Al2SbP in I-42d, at 300 K; r2SCAN+rVV10; lattice thermal conductivity along the a axis 33 W m⁻¹ K⁻¹; lattice thermal conductivity κl in the b direction 33 W m⁻¹ K⁻¹; lattice thermal conductivity along [001] 30 W m⁻¹ K⁻¹
Sr5N2Se2 in C2/m, at 300 K; r2SCAN+rVV10; lattice thermal conductivity along the a axis 2.0 W m⁻¹ K⁻¹; lattice thermal conductivity κl in the b direction 2.4 W m⁻¹ K⁻¹; lattice thermal conductivity along [001] 1.8 W m⁻¹ K⁻¹
stannite Cu2ZnGeTe4, at 300 K; r2SCAN+rVV10; κ_lat 11 W m⁻¹ K⁻¹; κL (isotopically pure) 11 W m⁻¹ K⁻¹; κL at 100 nm grain size 4.7 W m⁻¹ K⁻¹; lattice thermal diffusivity αL 7.2 mm²/s; CV 1.49 MJ/(m³ K); heat-capacity-weighted mean anharmonic linewidth relative to frequency (%) 1.1 [observed: thermal conductivity = 3.8 W/(m K) (295 K, less the electrons' part, room-temperature lattice conductivity)]
SmOCl in P4/nmm, at 600 K; r²SCAN; lattice thermal conductivity along the a axis 3.9 W m⁻¹ K⁻¹; lattice thermal conductivity κl in the b direction 3.9 W m⁻¹ K⁻¹; lattice thermal conductivity along [001] 0.98 W m⁻¹ K⁻¹
sarcopside-type Ni3(PO4)2, at 600 K; r2SCAN+U; lattice thermal conductivity along the a axis 3.6 W m⁻¹ K⁻¹; lattice thermal conductivity κl in the b direction 5.0 W m⁻¹ K⁻¹; lattice thermal conductivity along [001] 3.9 W m⁻¹ K⁻¹
hexagonal CsNiF3 in P63/mmc, at 300 K; r2SCAN+U; κ_lat 4.2 W m⁻¹ K⁻¹; κL (isotopically pure) 4.4 W m⁻¹ K⁻¹; κL at 100 nm grain size 3.7 W m⁻¹ K⁻¹; lattice thermal diffusivity αL 2.0 mm²/s; CV 2.09 MJ/(m³ K); heat-capacity-weighted mean anharmonic linewidth relative to frequency (%) 4.6
rorisite (CaClF) in P4/nmm, at 600 K; r²SCAN; κ_lat 1.9 W m⁻¹ K⁻¹; κL (isotopically pure) 1.9 W m⁻¹ K⁻¹; κL at 100 nm grain size 1.8 W m⁻¹ K⁻¹; lattice thermal diffusivity αL 0.79 mm²/s; CV 2.36 MJ/(m³ K); heat-capacity-weighted mean anharmonic linewidth relative to frequency (%) 6.5
barium strontium sulfide (Ba5SrS6) in C2/m, at 300 K; r2SCAN+rVV10; κ_lat 4.8 W m⁻¹ K⁻¹; κL (isotopically pure) 4.8 W m⁻¹ K⁻¹; κL at 100 nm grain size 2.5 W m⁻¹ K⁻¹; lattice thermal diffusivity αL 3.9 mm²/s; CV 1.25 MJ/(m³ K); heat-capacity-weighted mean anharmonic linewidth relative to frequency (%) 2.2
3R-AgRhO2, at 600 K; r²SCAN; κ_lat 25 W m⁻¹ K⁻¹; κL (isotopically pure) 25 W m⁻¹ K⁻¹; κL at 100 nm grain size 18 W m⁻¹ K⁻¹; lattice thermal diffusivity αL 8.3 mm²/s; CV 3.02 MJ/(m³ K); heat-capacity-weighted mean anharmonic linewidth relative to frequency (%) 2.2
AgIn5Te8 in P-42m, at 300 K; r2SCAN+rVV10; κ_lat 1.8 W m⁻¹ K⁻¹; κL (isotopically pure) 1.8 W m⁻¹ K⁻¹; κL at 100 nm grain size 1.2 W m⁻¹ K⁻¹; lattice thermal diffusivity αL 1.6 mm²/s; CV 1.16 MJ/(m³ K); heat-capacity-weighted mean anharmonic linewidth relative to frequency (%) 1.7 [observed: thermal conductivity = 1.08 W/(m K) (polycrystal, 295 K, laser flash)]
strontium magnesium arsenide (Sr2MgAs2) in Cmc21, at 600 K; r2SCAN+rVV10; lattice thermal conductivity along the a axis 1.8 W m⁻¹ K⁻¹; lattice thermal conductivity κl in the b direction 1.1 W m⁻¹ K⁻¹; lattice thermal conductivity along [001] 1.4 W m⁻¹ K⁻¹
YZnF5 in C2/c, at 300 K; r²SCAN; κ_lat 2.8 W m⁻¹ K⁻¹; κL (isotopically pure) 2.8 W m⁻¹ K⁻¹; κL at 100 nm grain size 2.5 W m⁻¹ K⁻¹; lattice thermal diffusivity αL 1.1 mm²/s; CV 2.48 MJ/(m³ K); heat-capacity-weighted mean anharmonic linewidth relative to frequency (%) 6.6